{"formula": "PtSnTiS6", "sg": "P3m1", "case": "shear strain of +3.6% between the [1-100] and [11-20] directions", "xc": "rVV10", "remark": "doubtful: the cells may differ in a second way, such as a distortion that only some of them made, so their differences needn't come from the stated change", "elastic strain energy [meV/atom]": 4.050}
{"formula": "Pb3MgS4", "sg": "P3m1", "xc": "PET-OMat-S (machine-learned potential)", "mean atomic volume [Å³ per atom]": 31.9}
{"formula": "PbCuSc", "sg": "F-43m", "case": "fixed ScAuPb cell", "xc": "r²SCAN", "density of states within about 0.2 eV of the Fermi energy [states/eV per atom]": 0.165, "average electron speed at the Fermi level [10⁵ m/s]": 3.787}
{"formula": "AlZn2Nb", "sg": "P4/mmm", "xc": "r²SCAN", "ρph(300 K) in the ab plane [μΩ·cm]": 7.293, "phonon-induced electrical resistivity in the c direction at 300 K [μΩ·cm]": 7.600, "EPC constant λ": 0.136, "electronic MFP λe (T = 300 K) [nm]": 25.27}
{"formula": "cesium magnesium iodide", "sg": "P6_3/mmc", "xc": "LDA", "computed band gap [eV]": 3.03, "measured": "band gap 4.8 eV (CsNiCl3 type, approximate value)"}
{"formula": "TiHfSe4", "sg": "C2/c", "xc": "HSE06", "computed band gap [eV]": 0.55}
{"formula": "Hf2Zr2TiCrN6", "sg": "C2", "xc": "r²SCAN+SOC", "remark": "not the ground state", "density of states within about 0.4 eV of the Fermi energy [states/eV per atom]": 0.345, "highest spin moment of any atom [μ_B]": 2.563, "magnitude of the largest atomic orbital magnetic moment [μ_B]": 0.019}
{"formula": "C4F12P2", "sg": "P-1", "case": "P = 1.5 GPa", "xc": "r²SCAN+D3(BJ)", "remark": "doubtful", "lattice parameter along the a axis [angstrom]": 4.849, "b [angstrom]": 6.480, "cell parameter along the c axis [angstrom]": 7.774, "dilatation ΔV/V [%]": -9.721, "measured": "C4F12P2 (P-1): a = 5.297, b = 6.816, c = 8.028 Å (173 K, X-ray structure determination, on the paper's own axes)"}
{"formula": "Al5NbTaTi", "sg": "P4/mmm", "xc": "PET-OMat-S (machine-learned potential)", "bulk modulus B0 [GPa]": 124}
{"formula": "Mg2ScPd2", "sg": "C2/m", "case": "-0.8% uniaxial strain along [001]", "xc": "r²SCAN", "density of states within about 0.2 eV of the Fermi energy [states/eV per atom]": 0.463, "elastic strain energy [meV/atom]": 0.096, "axial stress under uniaxial loading (tensile positive) [GPa]": -0.160}
{"formula": "TiSi5C6", "sg": "P3m1", "xc": "r²SCAN+D3(BJ)-ATM", "E_f [eV atom⁻¹]": -0.32}
{"formula": "Ag3PtTa2", "sg": "R-3m", "xc": "HSE06", "density of states within about 0.2 eV of the Fermi energy [states/eV per atom]": 0.866}
{"formula": "RuWVTa", "sg": "P4mm", "xc": "MACE-MPA-0 (machine-learned potential)", "remark": "without LO-TO splitting", "maximum zone-center phonon frequency (no LO-TO splitting) [cm-1]": 271}
{"formula": "GaInMn6C2", "sg": "Fm-3m", "case": "under uniaxial strain of +2% in the [001] direction", "xc": "r²SCAN", "density of states within about 0.2 eV of the Fermi energy [states/eV per atom]": 0.436, "spin polarization near EF [%]": -43.10, "highest spin moment of any atom [μ_B]": 3.288, "elastic strain energy [meV/atom]": 3.657, "axial stress under uniaxial loading (tensile positive) [GPa]": 4.495}
{"formula": "shandite-type In2Rh3S2", "xc": "r²SCAN", "E_f [eV atom⁻¹]": -0.63}
{"formula": "Ga4In3Sb7", "sg": "R3m", "xc": "GGA-PBEsol", "bulk modulus B0 [GPa]": 47}
{"formula": "In2Zn2NiPdNb2", "sg": "P-4m2", "xc": "BEEF-vdW", "density of states within about 0.2 eV of the Fermi energy [states/eV per atom]": 0.865}
{"formula": "PdTiZr", "sg": "P4/nmm", "xc": "LDA", "density of states within about 0.2 eV of the Fermi energy [states/eV per atom]": 0.889}
{"formula": "Al4P3As", "sg": "P-4m2", "xc": "LDA", "remark": "doubtful: it includes the strain energy of another functional's geometry", "E_f [eV atom⁻¹]": -0.57}
{"formula": "AlGa2InP4", "sg": "Pm", "xc": "vdW-DF2", "mean atomic volume [Å³ per atom]": 24.0}
{"formula": "AuAg2Pd6Mg3", "sg": "C2/m", "case": "+1.6% (001) biaxial strain, out-of-plane dimension fixed", "xc": "EAM (force field)", "remark": "doubtful: it relaxed to a cell whose proportions differ from the given one's by over 8%", "elastic strain energy [meV/atom]": 6.324, "average of the two in-plane principal stresses (tension taken as positive) [GPa]": 3.615}
{"formula": "HfVZn", "sg": "P4/nmm", "xc": "GGA-PBEsol", "mean atomic volume [Å³ per atom]": 16.3}
{"formula": "VNbO5", "sg": "Pmn2_1", "case": "+2.4% (001) biaxial strain, out-of-plane dimension fixed", "xc": "HSE06", "computed minimum direct energy gap [eV]": 3.579}
{"formula": "2H-MoTe2", "sg": "P63/mmc", "case": "at 1 GPa", "xc": "rev-vdW-DF2", "remark": "without LO-TO splitting", "maximum zone-center phonon frequency (no LO-TO splitting) [cm-1]": 285, "measured": "MoTe2 (P63/mmc) at ambient pressure: highest zone-centre phonon 290 cm⁻¹ (micro-Raman)"}
{"formula": "Sn6SiC", "sg": "P3m1", "xc": "r²SCAN", "remark": "without LO-TO splitting", "maximum zone-center phonon frequency (no LO-TO splitting) [cm-1]": 532}
{"formula": "AlGa4N2As3", "sg": "R3m", "xc": "PET-MAD-S 1.6 (machine-learned potential)", "modulus of rigidity (Hill average) [GPa]": 44.17, "Young's modulus E in the Hill approximation [GPa]": 113.9, "C11 [GPa]": 139.9, "C12 [GPa]": 62.86, "C13 [GPa]": 52.47, "C33 [GPa]": 202.4}
{"formula": "cesium trifluoride", "sg": "R-3m", "xc": "WC", "remark": "doubtful", "hole conductivity effective mass (directional harmonic mean) [mₑ]": 8.850}
{"formula": "NbTaW2C4", "sg": "Pmmm", "xc": "r²SCAN", "mean atomic volume [Å³ per atom]": 10.8}
{"formula": "WCl6", "sg": "R-3", "case": "at 2 GPa", "xc": "HSE06+D3", "computed band gap [eV]": 2.56}
{"formula": "TiSnTe4", "sg": "P3m1", "case": "+0.75% biaxial strain in the (0001) plane", "xc": "HSE06", "computed band gap [eV]": 0.00}
{"formula": "lithium azide", "sg": "C2/m", "xc": "r²SCAN", "lattice parameter along the a axis [angstrom]": 5.666, "b [angstrom]": 3.223, "cell parameter along the c axis [angstrom]": 5.275, "mass per unit volume [g cm⁻³]": 1.900, "mean nearest-neighbor separation [angstrom]": 1.429, "β (conventional cell) [°]": 117.3, "measured": "a = 5.627, b = 3.319, c = 4.979 Å (on the paper's own axes), density 1.83 g/cm³ (monoclinic)"}
{"formula": "Si2Se", "sg": "Cmcm", "case": "at 2 GPa", "xc": "r²SCAN+rVV10", "remark": "without LO-TO splitting", "maximum zone-center phonon frequency (no LO-TO splitting) [cm-1]": 540}